Computed values

1. Sn$_3$AlV$_{12}$ (No. 47), external pressure of 5 GPa: DFT-PBE mean atomic volume 14.5 Å³/atom
2. AgBa$_2$Sb (No. 225), (110) biaxial strain, ε = +1%: DFT (LDA) minimum optical phonon frequency ω$_{min}$ at the Γ point (imaginary modes negative) 51.41 cm⁻¹
3. ZnS (No. 186), at 12 GPa, starting from the P63mc structure: DFT-PBE mean atomic volume 18.0 Å³/atom; vs experimental value: ZnS (4-layer polytype, P63mc) at ambient pressure: volume = 19.81 Å³/atom (diffraction)
4. Nb2AsP (Pc), -1.5% uniaxial strain along [100], other dimensions held: PET-OMAD-S (machine-learned potential) strain energy per atom 4.526 meV/atom, σ (uniaxial, tension positive) -5.931 GPa
5. GaNaSe$_2$ (No. 140): WC theoretical bandgap energy 1.50 eV
6. CeRhIn5 (P4/mmm), -3.6% biaxial strain in the (001) plane: DFT-r2SCAN net magnetic moment μ 0.16 μB per atom
7. CsNC (No. 38): PBEsol+D3(BJ) ΔE$_f$ -0.28 eV per atom; vs experimental value: CsNC (Pm-3m): formation enthalpy = -121 kJ/mol, or -0.418 eV/atom (298.15 K)
8. SnMgSeTe (No. 160): DFT-PBE ρ$_{calc}$ 5.308 g/cm3, avg. NN distance r$_{NN}$ 2.932 Å, a 4.242 Å, lattice parameter c 21.05 Å, avg. NN distance at the Mg site (6 neighbors) 2.920 Å
9. Mg$_3$Sb$_2$ (No. 164), (11-20) biaxial strain, ε = +1%: PET-OMat-S (machine-learned potential) mean atomic volume 26.8 Å³/atom; vs experimental value: unstrained Mg3Sb2 (P-3m1): volume = 26.18 Å³/atom (diffraction)
10. SnSr$_5$O$_6$, two-dimensional (2D) nanosheet: HSE06@PBE theoretical smallest direct gap 1.866 eV
11. Ga$_5$InN$_6$ (No. 8): DFT-r2SCAN avg. NN distance at the Ga site (4 neighbors) 1.964 Å
12. ordered RuGe$_{0.25}$Si$_{0.75}$ (No. 146): DFT-PBE mean atomic volume 13.6 Å³/atom